{"compound": "AgTeCl5F", "space_group": "I4mm", "method": "hybrid DFT (HSE06)", "calculated bandgap energy [eV]": 0.00}
{"compound": "ordered In0.5Ga0.5P0.75As0.25", "space_group": "Amm2", "system": "neutral P vacancy (V_{P}) (site 2 of 2), 32-atom supercell", "method": "hybrid DFT (HSE06)", "calculated largest gap near E_F [eV]": 0.532, "calculated occupied-unoccupied gap [eV]": 0.066, "total spin magnetic moment of the cell [μ_B]": 1, "maximum local spin moment [μ_B]": 0.106}
{"compound": "Hg2Zn4S3Se3", "space_group": "P1", "system": "Cd substitutional on Zn (Cd_{Zn}) (site 2 of 4), 1 in every 8 substituted", "method": "optB88-vdW", "remark": "doubtful: it includes the strain energy of another functional's geometry", "substitution energy [eV]": 0.33}
{"compound": "Ba4BiI5 (1 0 0)", "space_group": "Immm", "system": "7.7 Å thick film", "method": "MACE-MPA-0 (machine-learned potential)", "surface energy σ [J/m^2]": 0.31}
{"compound": "FePd2Ni6 (0 1 0)", "space_group": "C2/m", "system": "3.6 Å thick film", "method": "PBEsol+DMFT", "calculated bandgap energy [eV]": 0.00}
{"compound": "fergusonite gadolinium niobate", "system": "H substitutional on O (H_{O}) (4-fold site), with 6.25% hydrogen", "method": "hybrid DFT (HSE06)", "calculated largest gap near E_F [eV]": 3.223, "calculated occupied-unoccupied gap [eV]": 1.720, "total spin magnetic moment of the cell [μ_B]": 27, "maximum local spin moment [μ_B]": 6.942, "experiment": "undoped GdNbO4 (monoclinic fergusonite, C2/c): band gap 4.93 eV (powder, UV-vis diffuse reflectance)"}
{"compound": "Ta2NbSiC4", "space_group": "P3m1", "method": "hybrid DFT (HSE06)", "remark": "doubtful: it includes the strain energy of another functional's geometry", "formation energy from the elements [eV per atom]": 0.00}
{"compound": "NaLi4NBr2 (11-20)", "space_group": "R-3m", "system": "3.8 Å thick film", "method": "DFT (PBEsol)", "calculated bandgap energy [eV]": 1.06}
{"compound": "Zr3Pt2AuAl3 (10-10)", "space_group": "P-62m", "system": "17.7 Å thick film", "method": "DFT (r2SCAN)", "avg. NN distance r_NN [Å]": 2.660, "film thickness (nucleus to nucleus) [Å]": 16.36, "shortest interatomic contact [Å]": 2.517}
{"compound": "chalcopyrite copper gallium sulfide", "space_group": "I-42d", "system": "Au substitutional on Ga (Au_{Ga}), with 12.5% gold", "method": "hybrid DFT (HSE06)", "calculated largest gap near E_F [eV]": 1.698, "calculated occupied-unoccupied gap [eV]": 0.000, "maximum local spin moment [μ_B]": 0.000, "experiment": "undoped CuGaS2 (chalcopyrite, I-42d): band gap 2.4 eV"}
{"compound": "MgBeSn2As4", "space_group": "I-4", "system": "(100) surface, 11.6 Å film", "method": "hybrid DFT (HSE06)", "surface energy σ [J/m^2]": 0.78}
{"compound": "2H-cuprous aluminate", "space_group": "P63/mmc", "system": "Ag substitutional on Al (Ag_{Al}), 1 in every 8 substituted", "method": "DFT (r2SCAN)", "cell length a [Å]": 2.901, "cell parameter along the c axis [Å]": 11.33, "⟨d⟩ from the doped site to its 6 NNs [Å]": 2.113, "lattice volume change on a per-atom basis [%]": 4.257}
{"compound": "Li7TaO6", "space_group": "R3", "system": "Ge substitutional on Li (Ge_{Li}) (site 1 of 3), 1 in every 14 substituted", "method": "DD-RSH-CAM", "remark": "doubtful: the run may have ended in a false, metastable or unconverged electronic or spin state", "calculated largest gap near E_F [eV]": 3.168, "calculated occupied-unoccupied gap [eV]": 0.000}
{"compound": "Sr8Bi3SbO2", "space_group": "Amm2", "method": "DFT (r2SCAN)", "average distance from Sb to its 9 nearest neighbors [Å]": 3.486}
{"compound": "Sc5CN4", "space_group": "I4/m", "system": "(001) surface, 4.5 Å film", "method": "DFT (r2SCAN)", "WF [eV]": 3.97}
{"compound": "CaNiIn2", "system": "(001) slab, thickness ≈ 8 Å, Cd substituted for the outermost In", "method": "DFT (r2SCAN)", "WF [eV]": 3.88}